Calculated properties

* hexagonal Co3MnO8 [P6_3mc, #186]: r2SCAN+U shortest Co–O bond length 1.84 Å, shortest Mn–O bond length 1.89 Å
* tetragonal Sr2Mn3Sb2O2 [I4/mmm, #139]: DFT (r2SCAN) maximum spin moment within an atomic sphere 4.02 μ_B [experimental value: ordered moment 4.2 μB (for Mn, neutron powder diffraction)]